Calculated properties

Formula; Space group; System; expt.; Method; Remark; Calculated smallest direct gap [eV]
In₄HgMgS₈; F4̄3m; +4.5% isotropic strain within the (110) plane; -; r2SCAN meta-GGA; -; 0.912
CdZn3O4; P3m1; -; CdZn3O4 (alloy, P63mc): band gap 2.46 eV (film, near-band-edge luminescence); HSE06@PBE; -; 1.681
w-BN; P63mc; +1.5% biaxial strain in the (0001) plane; BN (hexagonal (layered), P63/mmc): smallest direct gap 6.42 eV (film, 300 K, photocurrent excitation spectroscopy); PBE0@PBE; -; 10.44
Bi₄SnTe₇; P3̄m1; -0.75% isotropic strain within the (0001) plane; -; HSE06@PBE; doubtful: the step to a band edge, which was taken from another method's bands, may not hold here; 0.607
SiO₂; P6₂22; -; SiO2 (P42/mnm): optical gap 8.75 eV (single crystal, 290 K, optical absorption threshold); PBE+D3; -; 6.918
AlScLu₂O₆; I4/m; pressure: 6 GPa; -; LAK; -; 4.212
chalcopyrite MgSiN₂; -; uniaxial strain ε = +1.6% along [001]; MgSiN2 (Pna21): smallest direct gap 6.35 eV (film, optical transmittance); DFT (PBE); -; 3.736
PbAs₂O₆; P3̄1m; -; -; HSE06@PBE; -; 3.832
TaLuO₄; P4̄m2; pressure: 9 GPa; -; GW (G₀W₀@PBE); doubtful; 2.518
NaO; P6̄2m; -; -; DFT (PBE); doubtful: the cell isn't fully relaxed; 2.062
In₆P₅As; Cm; uniaxial strain ε = +2% along [001]; -; DFT (PBE); -; 0.380
TiZr₂HfO₈; Pmm2; pressure: 6 GPa; -; SCAN; -; 2.207
wurtzite AlSb; -; -2.4% isotropic strain within the (0001) plane; unstrained AlSb (zincblende, F-43m): smallest direct gap 2.3 eV (295 K, critical point E0, electroreflectance); PBE+D4; -; 1.376
SiGe₂N₄; P2₁/m; pressure: 4 GPa; -; PBEsol+D3; -; 3.141
Ga₈Se₅S₃; Cm; -; -; GLLB-SC; -; 2.116
Sn₂TiSSe₅; P3m1; uniaxial strain ε = +3% along [112̄0]; -; HSE03; -; 0.689